Calculated properties

Compound & Space group & Case & Method & Remark & Volume [Å³/atom] & experiment \\
\hline
NiAs-type NbS & #194 & +3% biaxial strain in the (0001) plane & DFT-LDA & - & 15.3 & unstrained NbS (P63/mmc): volume 15.42 Å³/atom (diffraction) \\
Mg$_{2}$SnSiP$_{4}$ & #82 & - & SevenNet-0 (machine-learned potential) & - & 23.4 & - \\
PbSi$_{5}$C$_{5}$Sn & #156 & - & DFT (PBEsol) & - & 13.9 & - \\
Pb$_{2}$HfTiO$_{6}$ & #225 & - & DFT (PBE) & - & 13.4 & - \\
Mn6AuGaC2 & P4/mmm & -0.5% biaxial strain in the (100) plane & SevenNet-l3i5 (machine-learned potential) & - & 11.9 & - \\
RbAgO & #139 & - & DFT (PBEsol) & - & 23.9 & volume 23.74 Å³/atom (diffraction) \\
WO3 & P4/nmm & - & PET-OMAD-S (machine-learned potential) & - & 13.9 & volume 13.83 Å³/atom (diffraction) \\
rock-salt YbSe & - & +1% biaxial strain in the (001) plane & DFT (PBE) & - & 25.7 & unstrained YbSe (Fm-3m): volume 22.67 Å³/atom (diffraction) \\
ZrMoCN & #156 & - & DFT (PBEsol) & - & 11.4 & - \\
AgScTe$_{2}$ & #115 & at 1 GPa & PET-OMat-S (machine-learned potential) & - & 33.6 & - \\
CrNbCSi & #160 & at 3 GPa & DFT (PBEsol) & - & 12.0 & - \\
HfRuMoN3 & I4mm & - & SevenNet-0 (machine-learned potential) & doubtful: it relaxed to a cell whose proportions differ from the given one's by over 8% & 11.1 & - \\
ordered W$_{0.5}$Mo$_{0.5}$Te$_{2}$ & #187 & +1% biaxial strain in the (0001) plane & optB88-vdW & - & 27.6 & - \\
Ru$_{3}$Sb$_{4}$ & #12 & - & DFT (PBEsol) & - & 19.5 & - \\
Pt2PdNiSi4 & Pm & -0.5% biaxial strain in the (010) plane & DFT-LDA & - & 13.8 & - \\
chalcopyrite AgAlS$_{2}$ & - & - & PBE+D3(BJ) & - & 21.2 & volume 20.80 Å³/atom (diffraction) \\
LiBiO2 & P4mm & +3% biaxial strain in the (100) plane & MACE-MPA-0+D3(BJ) (machine-learned potential) & - & 14.6 & unstrained LiBiO2 (Ibam): volume 14.51 Å³/atom (diffraction) \\
W$_{5}$Co & #65 & at 7.5 GPa & EAM (force field) & - & 15.0 & - \\
CaIrO$_{3}$ & #63 & at 8 GPa & optB88-vdW & doubtful & 11.1 & CaIrO3 (Cmcm) at ambient pressure: volume 11.34 Å³/atom (diffraction) \\
YLuSi$_{2}$O$_{7}$ & #5 & -0.8% uniaxial strain along [001] & TPSS & - & 12.7 & - \\
ordered Zr$_{0.25}$Ti$_{0.75}$N & #65 & +1% uniaxial strain along [100] & DFT (PBE) & - & 10.4 & - \\
Ni & - & - & DFT (PBEsol) & - & 10.4 & volume 10.94 Å³/atom (293 K, diffraction) \\
GeSi$_{2}$N$_{4}$ & #6 & -2.4% biaxial strain in the (100) plane & DFT-LDA & - & 10.6 & - \\
PbNi$_{2}$O$_{3}$ & #65 & at 6 GPa & SevenNet-0 (machine-learned potential) & doubtful: it relaxed to a cell whose proportions differ from the given one's by over 8% & 13.4 & - \\
tetragonal PbTiO$_{3}$ & #99 & -1% biaxial strain in the (001) plane & PET-MAD-S 1.6 (machine-learned potential) & - & 13.2 & unstrained PbTiO3 (P4mm): volume 12.63 Å³/atom (diffraction) \\
ordered Sn$_{0.5}$Si$_{0.5}$O$_{2}$ & #3 & +0.75% uniaxial strain along [010] & DFT (PBEsol) & - & 14.9 & - \\
MgGeSb2 & Pna21 & -0.5% biaxial strain in the (001) plane & PET-OMat-S+D3(BJ) (machine-learned potential) & - & 31.0 & - \\
BaAg2S2 & P-3m1 & - & SevenNet-0 (machine-learned potential) & - & 24.7 & volume 23.97 Å³/atom (diffraction) \\
Sr$_{3}$ReH$_{7}$ & #194 & - & PET-OMat-S (machine-learned potential) & - & 15.6 & - \\
PbSnAs2 & R3m & - & PET-OMat-S+D3(BJ) (machine-learned potential) & - & 33.8 & - \\
Cd$_{2}$SnMgO$_{4}$ & #25 & - & MACE-MPA-0 (machine-learned potential) & - & 16.6 & - \\
In$_{2}$GaAl$_{2}$Sb$_{5}$ & #8 & - & DFT-LDA & - & 30.3 & - \\